Computed values

trigonal Cd₅PbSe₆ (space group P3m1, #156) | r2SCAN (remark: doubtful: it includes the strain energy of another functional's geometry) | enthalpy of formation -0.69 eV per atom
Zr2WTiO8 (space group Pm) | PBEsol | mean bond length between the Zr site and its 6 nearest neighbours 2.084 Å
ZrMo2SnS8 (space group P2) | MS2 | calculated electronic band gap 0.00 eV
tetragonal WSi2 (space group I4/mmm) | LDA+SOC | DOS within ~0.2 eV of EF 0.094 states/eV per atom
hexagonal aluminum nitride (space group P6₃/mmc, #194) | PBE+rVV10L | cell volume per atom 15.7 A^3/atom [expt.: AlN (P63mc): volume = 10.43 Å³/atom (diffraction)]
trigonal Pb₆C₅Ge (space group P3m1, #156) | r2SCAN | DOS within ~0.4 eV of EF 0.158 states/eV per atom
orthorhombic ordered NbW₀.₅Mo₀.₅S₄ (space group Pmm2, #25), uniaxially strained by +1% along [100] | GFN1-xTB (tight binding) (remark: doubtful: this method may have relaxed the cell to another structure than the given one) | DOS within ~0.4 eV of EF 0.568 states/eV per atom | energy difference ΔE with respect to the unstrained lattice 0.730 meV/atom | longitudinal stress in uniaxial tension (+) or compression (−) 1.193 GPa
triclinic Ag₂MgSiS₄ (space group P1, #1) | optB88-vdW (remark: doubtful: it includes the strain energy of another functional's geometry) | enthalpy of formation -0.75 eV per atom
tetragonal AuCs₂SbCl₆ (space group P4/mmm, #123) | PET-MAD-S 1.6 (machine-learned potential) | bulk elastic modulus 23 GPa
Sc3GaN4 (space group P3m1), on the lattice of In3GaN4 | PBE | calculated minimum direct band gap 2.240 eV
rhombohedral ordered Sn₀.₇₅Si₀.₂₅O₂ (space group R3̄, #148), uniaxially strained by +3% along [112̄0], zero transverse strain | mBJ | harmonic mean of the directional hole effective masses 2.362 m_e
hexagonal vanadium nitride (space group P6̄m2, #187), using the TaN cell parameters | PBE | calculated electronic band gap 0.00 eV [expt.: unstrained VN (NaCl type, Fm-3m): band gap = 0 eV (a metal, no gap)]